Calculated properties

HSE03 predicts that the (100) surface of PtRh2Ru (I-4m2) (7.6 Å thick film) has a calculated band gap of 0.00 eV.
PBEsol gives NbW6 (C2/m) a volume of 15.9 Å³/atom.
r²SCAN predicts that Hg7Se3Te4 (Cm) has a lattice constant a of 7.850 Å, a lattice constant b of 4.532 Å and a lattice constant c of 26.03 Å.
HSE06 predicts that the point defect Hf_Ti (next to 6 Ge, 4 Si, 2 Ti and 2 W) in Ge4Si4Ti3W (P2) (1/6 substitution) has a substitution energy of 0.22 eV.
HSE06 predicts that the point defect Te_As (site 2 of 4) in As4In6NP (Pm) (1/8 substitution) has a substitution energy of 0.11 eV.
PBEsol+DMFT gives Co7Rh (Fm-3m) a largest lasting moment of a d shell in the paramagnet of 0.896 μB and a largest instantaneous moment of a d shell of 1.656 μB.
PBEsol gives a (010) surface slab of Cr2V3W3 (approximately 8 Å in thickness, {110}-oriented in the parent tetragonal frame, niobium in place of the outermost vanadium) a mean distance to the nearest neighbour of 2.535 Å, a height between the outermost atoms of 6.819 Å and a distance from a replaced site to the nearest atom of the rest of the film of 2.603 Å.
LDA gives Al6Au2Pd (C2/m) a density of states within about 0.4 eV of the Fermi level of 0.329 states/eV per atom.
HSE06 gives the (100) surface of high-pressure O3U (10.4 Å thick film) a calculated smallest direct gap of 3.683 eV. In experiments on bulk O3U (P21), the band gap is 2.17 eV (experimental value quoted from Idriss).
PBEsol gives the point defect Bi_Sb (9-fold site) in BaPd6Sb4 (P-6m2) (1/12 substitution) a substitution energy of 0.68 eV.
PBEsol gives a (001) surface slab of AsRhTe (film thickness ~12 Å) (remark: doubtful: the gap is so narrow that the bands may be crossed or inverted) a calculated smallest direct gap of 0.173 eV.
r²SCAN predicts that the (11-20) surface of BaCa2Mg2In2 (R-3m) (12.7 Å film) has a surface energy of 0.75 J/m2.
r²SCAN+SOC gives the point defect Ga_Al in AlNbNi2 (P6_3/mmc) (1/8 substitution) a substitution energy of 0.28 eV.
SevenNet-l3i5 (machine-learned potential) gives Ba2Ca7 (P-31m) a formation energy of 0.02 eV/atom.
HSE06 predicts that the (11-20) surface of BaLi2Sb2Sr (P-3m1) (9.7 Å thick film) has a mean distance to the nearest neighbour of 2.948 Å, a distance between the film's outermost nuclei of 7.544 Å and a shortest distance between two atoms of 2.709 Å.
r²SCAN predicts that a neutral Nb-on-Ta antisite (site 1 of 2) in Ta3Nb5P8 (P1) (32-atom cell) has a mean outward shift of the defect site's first shell of neighbours of 0.004 Å and a largest shift of a host atom of 0.007 Å.
r²SCAN predicts that the (11-20) surface of CaCu3 (R-3m) (4.1 Å thick film) has a calculated band gap of 0.00 eV.
HSE06 gives the (110) surface of Fe2PtPdNi2 (P4/mmm) (11.1 Å film) (remark: doubtful: the cells may be in different spin or electronic states, so their differences needn't come from the stated change) a magnetic moment of 1.46 μB/atom.
rev-vdW-DF2 predicts that a two-dimensional structure of HfSe6Sn2 (P-31m) (2 layers thick) (remark: doubtful: two programs disagree under rev-vdW-DF2) has a cleavage energy of 0.31 J/m2.
r²SCAN predicts that the (110) surface of InIr4Y5 (P4/mmm) (7.1 Å thick film) (remark: doubtful) has a density of states within about 0.2 eV of the Fermi level of 0.491 states/eV per atom.
PET-OMAD-S (machine-learned potential) predicts that the point defect Al_Cu in B2 CuPd (1/16 substitution) has a substitution energy of -2.62 eV.
EAM (force field) gives Al8Au (I4/mmm) a bulk modulus of 81 GPa.
mBEEF gives KRbSbScTe4 (P2/m) an energy of mixing from K2ScSbTe4 and Rb2ScSbTe4 in the P2/m structure of 5.604 meV/atom.
LDA gives the (100) surface of AsIn6P5 (C2) (12.5 Å thick film) (remark: doubtful: it includes the strain energy of another functional's geometry) a surface energy of 0.77 J/m2.